{"formula": "scheelite-type scandium vanadate", "experiment": "ScVO4 (I41/amd): volume 11.72 Å³/atom (diffraction)", "xc": "PET-MAD-S 1.6 (machine-learned potential)", "atomic volume [Å^3/atom]": 10.5}
{"formula": "Li2ScBS4", "sg": "I-4", "xc": "r²SCAN", "atomic volume [Å^3/atom]": 19.1}